Simulation summary

According to r²SCAN+U, the magnesium vanadium oxide Mg3VO4 (I4_132) has a calculated band gap of 2.7 eV.
At the r²SCAN+U+rVV10 level, NiSiO3 (P-62m) (spin-unpolarized) shows a bulk modulus of 49 GPa.
According to r²SCAN+rVV10, the gallium bromide Ga3Br5 (P4/mmm) has a magnetic moment of 0.0 μB/atom.
At the r2SCAN meta-GGA level, the barium magnesium telluride Ba3MgTe4 (P2/m) shows a magnetic moment of 0.0 μB/atom.
At the r²SCAN+U, by a search for non-collinear orders level, the iron molybdenum oxide FeMoO3 (P6_3/mmc) shows a net moment with spins free to turn of 0.00 μB per formula unit.
At the PBEsol+DMFT at 600 K level, alpha-NaMnO2 (C2/m) (double counting: following, bands: pbesol, kelvin: 600) shows a magnetic ions' share of the states at the poorer edge of the gap by DMFT, taken as 0 if there is no gap or a wide band sets it of 62 %.
According to r2SCAN meta-GGA, the cobalt titanium tungsten nitride CoTi2WN5 (P3m1) has a largest atomic moment of 0.80 μB, a magnetisation of 0.00 T, a size of the spin polarisation at Fermi level of 0.00 % and a lead of parallel spins over the best other order of -9 meV per magnetic atom.
According to r²SCAN+rVV10, SnSi2O5 (P2_1/c) has a magnetic moment of 0.0 μB/atom.
At the r2SCAN meta-GGA level, BaKr2F6 (C2/m) shows a calculated band gap of 2.3 eV.
According to r2SCAN meta-GGA, Cs2PtHg intermetallic (Cmcm) has a density of 7.49 g/cm³, a cohesive energy of 2.04 eV/atom and a states at Fermi level of 0.197 per eV per atom.
According to r²SCAN+rVV10, the actinium arsenide AcAs (P6_3/mmc) has a bulk modulus of 61 GPa.
At the r2SCAN meta-GGA level, the ruthenium niobium oxide Ru4Nb13O44 (I-4) shows a largest atomic moment of 0.77 μB, a magnetisation of 0.00 T, a size of the spin polarisation at Fermi level of 0.00 % and a lead of parallel spins over the best other order of -25 meV per magnetic atom.
At the r2SCAN meta-GGA level, Ni3N (P6322) shows a magnetic moment of 0.0 μB/atom.
At the r2SCAN meta-GGA level, the yttrium silicide Y3Si (Cmcm) shows a magnetic moment of 0.0 μB/atom.
According to r²SCAN+U, the cobalt oxide Co13O16 (R-3m) has a magnetic moment of 0.3 μB/atom.
According to r2SCAN meta-GGA, the copper oxide CuO (Cccm) has a volume of 10 Å³/atom. As measured, CuO (C2/c) has a volume of 10.13 Å³/atom (diffraction).
At the r²SCANh level, Zn4SbSe2I (I-42m) shows a formation energy of -0.6 eV/atom.
According to r2SCAN meta-GGA, the (101) surface of Ba3RhNb4O15 (P4/mbm) has a surface energy of 1.0 J/m2.
According to PBEsol+DMFT at 600 K, paramagnetic, the zinc titanium nitride ZnTi5N6 (C2/m) has a mass enhancement by DMFT of 1.20, an electronic heat capacity coefficient γ by DMFT, per formula unit of 12.8 mJ/(mol K²), a largest instantaneous local moment along one axis by DMFT of 1.41 μB, a paramagnet's largest lasting local moment along one axis by DMFT of 0.10 μB and a paramagnet's gap by DMFT of 0.0 eV.
At the r²SCAN+rVV10 level, AgGa4P3Se2 (P2) shows a magnetic moment of 0.0 μB/atom.
At the r²SCAN+rVV10 level, RhZrSbSe5 (P-1) shows a magnetic moment of 0.0 μB/atom.
According to r2SCAN meta-GGA, the copper oxide Cu4O (C2/c) has a magnetic moment of 0.0 μB/atom.
According to r²SCAN+rVV10, the yttrium nickel tin selenide Y2NiSnSe6 (P-31m) has a volume of 29 Å³/atom.
At the r2SCAN meta-GGA level, the molybdenum gallium carbide Mo3GaC2 (P-6m2) shows a density of 8.69 g/cm³, an energy above competing phases of 50 meV/atom, a cohesive energy of 5.94 eV/atom and a states at Fermi level of 0.42 per eV per atom.